Calculated properties

Formula; Space group; Case; Theory; Remark; Result; experimental value
orthorhombic potassium metagallate; Pna21; -; r²SCAN; without LO-TO splitting; highest phonon wavenumber at q = 0 (without LO–TO splitting) 789 1/cm; -
BaPtSb; P-6m2; -; PET-MAD-S 1.6 (machine-learned potential); -; mean atomic volume 29.8 Å³ per atom; -
cubic Ba2FeWO6; Fm-3m; -; AM05; -; net magnetic moment μ 0.40 μB per atom; -
tetragonal CaCo2SiSb; I4mm; +1.2% isotropic strain within the (001) plane; MACE-MPA-0 (machine-learned potential); -; "E_strain 1.997 meV atom⁻¹; average in-plane stress (tensile positive) 1.548 GPa"; -
monoclinic bismuth telluride iodide; C2/m; -; r2SCAN+D3(BJ); without LO-TO splitting; highest phonon wavenumber at q = 0 (without LO–TO splitting) 150 1/cm; BiTeI (trigonal layered ambient-pressure phase, P3m1): highest zone-centre phonon 150 cm⁻¹ (single crystal, polarised Raman spectroscopy)
Zn5Cu4; I4/mmm; at 12 GPa; PBEsol; -; mean atomic volume 11.6 Å³ per atom; -
rhombohedral MgCd2WO6; R3; external pressure of 10 GPa; OFR2; -; mean atomic volume 10.9 Å³ per atom; -
rhombohedral GaAlSb2; R3m; -; PET-OMat-S (machine-learned potential); -; mean atomic volume 30.1 Å³ per atom; -
triclinic CsVSSe2; P-1; -; N12; -; mean atomic volume 29.4 Å³ per atom; -
cubic YLaInSn; F-43m; constrained to the CaLaInSn lattice; PET-OMat-S (machine-learned potential); -; minimum optical phonon frequency ω_min at the Γ point (imaginary modes negative) 95.96 1/cm; -
rhombohedral Ge5SSe3Te; R3m; -1% isotropic strain within the (0001) plane; PBEsol; doubtful: it relaxed to a cell whose proportions differ from the given one's by over 8%; mean atomic volume 22.0 Å³ per atom; -
monoclinic GeSiCSn; Cc; external pressure of 5 GPa; PET-OMAD-S (machine-learned potential); -; minimum optical phonon frequency ω_min at the Γ point (imaginary modes negative) 96.72 1/cm; -
kesterite CZTSe; -; [001] axis strained uniaxially by -3%; HSE06; -; calculated direct band gap 0.734 eV; unstrained Cu2ZnSnSe4 (kesterite, I-4): band gap 1.05 eV (300 K, direct)
orthorhombic Ru5Ga; Cmmm; -; r²SCAN; -; elastic Debye temperature θD 409.4 K; -
trigonal In2Ga2As3Sb; P3m1; external pressure of 1.5 GPa; PBEsol; -; mean atomic volume 26.2 Å³ per atom; -
rhombohedral BaB2HfO6; R-3; [11-20] axis strained uniaxially by -1%; PBEsol; -; mean atomic volume 12.9 Å³ per atom; unstrained BaB2HfO6 (R3c): volume 13.00 Å³/atom (295 K, diffraction)
hexagonal CePdP; P63/mmc; -; PBEsol; -; "volumetric mass density 7.974 g cm⁻³; average distance from each atom to its closest neighbor 2.624 Å; a 4.147 Å; c lattice constant 7.758 Å; average P-site bond length (3 nearest neighbors) 2.395 Å"; a = 4.248, c = 7.799 Å (Ni2In type)
monoclinic Ba3Pd3Zn3Ga2Si; Cm; -; optPBE-vdW; -; ΔHf -0.50 eV/atom; -
trigonal Ag2Ga3; P-3m1; -; PBEsol; -; electronic density of states near the Fermi level (within about 0.2 eV) 0.401 states/eV per atom; -
monoclinic AuAsO2; P21/m; +1.6% isotropic strain within the (001) plane; r²SCAN; doubtful: this method may have relaxed the cell to another structure than the given one; static relative permittivity 15.3; -
tetragonal K2AlTlTe4; I-42m; -; SevenNet-0 (machine-learned potential); -; ΔHf -0.69 eV/atom; -
rhombohedral ScGaAl2O6; R3m; -; PBEsol; -; "harmonic average of the effective mass of holes over crystal directions 0.887 m₀; VRH shear modulus G 89.29 GPa; Hill-averaged Young's modulus 234.2 GPa; C11 327.1 GPa; C12 197.5 GPa"; -
trigonal InAl5Sb6; P3m1; -; PBEsol; -; mean atomic volume 30.0 Å³ per atom; -
Ga3PSb2; P3m1; -; PET-OMAD-S (machine-learned potential); "metallic, and in good metals electrons carry most of the heat; the lattice part leaves out scattering by electrons, so may be too high"; "direction-averaged lattice contribution to the thermal conductivity at 300 K 13.56 W/m-K; basal-plane (⊥ c) lattice thermal conductivity at T = 300 K 14.23 W/m-K; lattice thermal conductivity κL along c at 300 K 12.23 W/m-K; lattice thermal conductivity (κxx + κyy + κzz)/3 at 300 K with one isotope per element 13.77 W/m-K"; -
tetragonal FeNi4; I4/m; -; r²SCAN; -; B0 210 GPa; -
TaNbAu2; P4/mmm; on the lattice of TaNbPd2; r²SCAN; -; "electronic density of states near the Fermi level (within about 0.2 eV) 0.651 states/eV per atom; direction-averaged Drude plasma frequency 7.017 eV; intraband plasma frequency ωp (E ∥ ab) 7.577 eV; unscreened plasma frequency along c 5.735 eV; direction-averaged resistivity scaling figure of merit (ρ0λ) 7.168 10⁻¹⁶ Ω m²; ρλ perpendicular to the c-axis 5.967 10⁻¹⁶ Ω m²"; -
orthorhombic scandium vanadate; Cmcm; -; PBEsol; -; CBM effective mass 1.07 m₀; -
Li2O; Pnma; -; PET-OMAD-S (machine-learned potential); -; mean atomic volume 7.6 Å³ per atom; Li2O (Fm-3m): volume 8.26 Å³/atom (diffraction)
tetragonal La2YGe; P4/mmm; -; r²SCAN; -; "electronic density of states near the Fermi level (within about 0.2 eV) 1.119 states/eV per atom; average band velocity magnitude at EF 3.567 10⁵ m/s; direction-averaged Drude plasma frequency 3.997 eV; intraband plasma frequency ωp (E ∥ ab) 4.001 eV; unscreened plasma frequency along c 3.988 eV; direction-averaged resistivity scaling figure of merit (ρ0λ) 13.72 10⁻¹⁶ Ω m²"; -
orthorhombic titanium orthosilicate; Cmmm; -; r²SCAN; -; ω_max(Γ) of the simulation cell 874.4 1/cm; -
monoclinic ZrIr2SSe5; Cm; external pressure of 4.5 GPa; optB86b-vdW; -; electronic density of states near the Fermi level (within about 0.2 eV) 0.463 states/eV per atom; -
hexagonal Au2GaAlO4; P-6m2; -; PBEsol; -; mean atomic volume 11.5 Å³ per atom; -